Calculated properties

| compound | space group | system | functional | remark | result | experiment |
|---|---|---|---|---|---|---|
| monoclinic HfO2 | P21/c | Mg–vacancy defect pair (Mg_Hf–V_O) | r2SCAN | - | E_b (Mg_Hf^2- + V_O^2+ -> (Mg_Hf-V_O)^0, > 0 is attractive) 1.73 eV; E_b (Mg_Hf^2- + V_O^+ -> (Mg_Hf-V_O)^-, > 0 is attractive) 0.95 eV; E_b (Mg_Hf^2- + V_O^0 -> (Mg_Hf-V_O)^2-, > 0 is attractive) 0.01 eV | - |
| cubic Y2O3 | Ia-3 | - | r2SCAN | - | cell volume per atom 15 Å³ per atom | volume = 14.81 Å³/atom (diffraction) |
| Be2 Ge1 P4 Sn1 | I-4 | vacancy on the Ge sublattice | r2SCAN with HSE06 band edges | further charges may be stable | number of unpaired spins in charge state +1 1; number of unpaired spins in charge state 0 0.00 | - |
| orthorhombic Mo2C | - | dilute-limit P incorporation | r2SCAN | it replaces C; with a chemical potential of -0.4 eV for the replaced atom | solution enthalpy referenced to the pure solute element 1.11 eV | - |
| F4 Ti1 | Pnma | Ta at the Ti position, Wyck. 4c, x/a = 0.07, y/b = 0.25, z/c = 0.14 | r2SCAN+rVV10 with HSE06 band edges | further charges may be stable; Its formation energy is below zero at every Fermi level, so either the crystal takes up this defect in bulk, or a competing phase that would limit it isn't listed | PL band width W(300 K) for hole capture by the 0 state 0.81 eV | - |
| α-AgSbS2 | C2/c | antisite S on the Sb sublattice | r2SCAN with HSE06 band edges | - | (0/+) CTL above the VBM 0.78 eV; (0/+) CTL below the CBM 1.34 eV; (−/0) CTL above the VBM 0.85 eV; (−/0) CTL below the CBM 1.27 eV | - |
| La2 Mo2 O7 (100) surface | Pnnm | La-terminated, with O beneath | r2SCAN | - | vacuum work function 3.2 eV | - |
| (AsxNi1−x)2Se3 (x = 0.75) | P21/c | random substitutional alloy | r2SCAN+rVV10 | The cell didn't keep the structure that is given, since its atoms moved up to 0.9 Å from their sites, so its values are those of a distorted form | mixing energy 93.6 meV atom⁻¹; solid-solution interaction parameter W 1.248 eV per shared site; spin magnetisation per atom 0.07 μB/atom; theoretical density 5.18 g/cm3; departure of the cell volume from Vegard's law (positive if larger) 0.4 % | - |
| BeS1−xSex (x = 0.246) | F-43m | random substitutional alloy | r2SCAN | - | mean nearest-neighbor Be–S bond distance 2.12 Å; mean nearest-neighbor Be–Se bond distance 2.20 Å | - |
| Bi4 F13 K1 | I-4 | vacancy on the K sublattice, at the allowed chemical potentials that minimize its formation energy | r2SCAN with HSE06 band edges | further charges may be stable | formation energy (charge 0, Fermi level at VBM) 1.03 eV; formation energy (charge -1, Fermi level at VBM) 2.28 eV | - |
| Au1 Ca1 Mg4 (001) surface | Pmma | Ca-terminated, with 2 Mg beneath | r2SCAN | - | specific surface energy 0.7 J m-2 | - |
| As2O3 | P21/c | - | HSE06 | - | calculated monolayer band gap 5.20 eV | - |
| Bi1 Cl6 Y1 | C2 | - | r2SCAN+rVV10 | - | energy above the convex hull 26 meV atom⁻¹; crystal binding energy relative to isolated atoms 3.79 eV/atom; theoretical density 3.48 g/cm3; formation energy with SOC -1.885 eV/atom | - |
| Cs3 Pm1 Pr2 S6 | C2/m | Ba at the Cs position, 4g site at (0, 0.33, 0) | HSE06 | 4f levels left out | (0/+) CTL above the VBM 2.96 eV; (0/+) CTL below the CBM 0.04 eV | - |
| rock-salt BaSe | Fm-3m | Se vacancy | r2SCAN+rVV10 with HSE06 band edges | further charges may be stable | number of unpaired spins in charge state +2 0.00; number of unpaired spins in charge state +1 1; number of unpaired spins in charge state 0 0.00 | - |
| Na3 Nd1 Sc2 Te6 | C2/m | Zr at the Sc position, at the allowed chemical potentials that minimize its formation energy | r2SCAN+rVV10 with HSE06 band edges | - | formation energy (charge +1, Fermi level at VBM) -0.84 eV; formation energy (charge 0, Fermi level at VBM) 0.15 eV; formation energy (charge -1, Fermi level at VBM) 1.50 eV | - |